CaMnO3 (Pnma), (100) surface, 5.3 Å film
functional: DFT (PBEsol)
remark: not the ground state
electron affinity: 4.3 eV

trigonal InGa$_{2}$SbAs$_{2}$ (P3m1), (11$\bar{2}$0) facet, 6.4 Å slab
functional: DFT-LDA
electron affinity: 4.7 eV

Ga2SeS (P3m1), sheet, 2 layers
functional: PBE+D3(BJ)
remark: doubtful
electron affinity: 3.8 eV

InAlP2 (P3m1), (11-20) surface, 14.0 Å film
functional: DFT (PBEsol)
electron affinity: 4.1 eV

hexagonal Na$_{3}$I$_{2}$Br (P$\bar{6}$m2), (11$\bar{2}$0) facet, 4.3 Å slab
functional: HSE06 hybrid DFT
electron affinity: 2.2 eV

CdMgSSe (R3m), (11-20) surface, 8.4 Å film
functional: LAK
electron affinity: 3.7 eV

rhombohedral InGaPAs (R3m), (11$\bar{2}$0) facet, 8.3 Å slab
functional: SCAN
electron affinity: 3.9 eV

Mo2S3Se (P21/m), sheet, 1 layer
functional: r²SCAN+rVV10
remark: doubtful
electron affinity: 4.1 eV

rhombohedral CdSiN$_{2}$ (R3m), (11$\bar{2}$0) facet, 4.7 Å slab
functional: DFT (PBEsol)
electron affinity: 4.7 eV

3R-molybdenum ditelluride (R3m), nanosheet, layer count 3
functional: rVV10
remark: doubtful
electron affinity: 4.1 eV
experiment: MoTe2 (P63/mmc): electron affinity 4.14 eV (film, 5.6 nm, UPS valence edge combined with the Tauc gap)

tetragonal K$_{4}$IrO$_{4}$ (I4/m), (100) facet, 15.6 Å slab
functional: DFT (PBEsol)
electron affinity: 1.4 eV

rhombohedral CdZnSeTe (R3m), (11$\bar{2}$0) facet, 12.7 Å slab
functional: r2SCAN meta-GGA
electron affinity: 4.0 eV

monoclinic TaVO$_{5}$ (P2$_{1}$/m), (010) facet, 3.7 Å slab
functional: r2SCAN meta-GGA
electron affinity: 4.9 eV

LiNbS3 (R-3), (11-20) surface, 12.3 Å film
functional: HSE06@PBE
electron affinity: 4.8 eV

MoSTe (P-3m1), sheet, 2 layers
functional: vdW-DF-cx
electron affinity: 5.0 eV

3R-MoSSe (R3m), nanosheet, layer count 3
functional: r²SCAN+rVV10
remark: doubtful
electron affinity: 3.7 eV

InGaSb2 (P3m1), (11-20) surface, 8.9 Å film
functional: r²SCAN+D3(BJ)
electron affinity: 3.8 eV

rhombohedral thallium bismuth telluride (R$\bar{3}$m), (11$\bar{2}$0) facet, 9.0 Å slab
functional: HSE06@PBE
electron affinity: 3.7 eV

alpha-tin monoselenide, nanosheet, layer count 2
functional: r2SCAN meta-GGA
electron affinity: 3.5 eV
experiment: SnSe (orthorhombic (GeS-type, Pnma)): electron affinity 4.03 eV ((100) face, photoemission plus optical absorption)

monoclinic WMo$_{2}$S$_{6}$ (Cm), nanosheet, layer count 2
functional: r2SCAN meta-GGA
remark: doubtful
electron affinity: 4.3 eV

orthorhombic Sc$_{3}$Al$_{2}$N$_{5}$ (Immm), (010) facet, 4.4 Å slab
functional: DFT (PBEsol)
electron affinity: 2.7 eV

BeSnP$_{2}$, thin (110)-oriented layer, about 10 Å thick, orientation given in the ordered crystal's axes, with antimony in place of the outermost phosphorus
functional: r2SCAN meta-GGA
electron affinity: 4.2 eV

InGaS2 (R3m), sheet, 2 layers
functional: PBE+D3(BJ)
remark: doubtful
electron affinity: 4.3 eV

orthorhombic silver indium sulfide, (100) facet, 10.5 Å slab
functional: r2SCAN meta-GGA
electron affinity: 4.7 eV